Compound  Space group  Method  Remark  Volume [A^3/atom]  expt.
1T-PtS2  P-3m1  PET-OMat-S+D3(BJ) (machine-learned potential)  doubtful: it relaxed to a cell whose proportions differ from the given one's by over 8%  17.3  volume = 18.26 Å³/atom (diffraction)
AuInTe2  P1  PET-OMAD-S (machine-learned potential)  -  29.6  -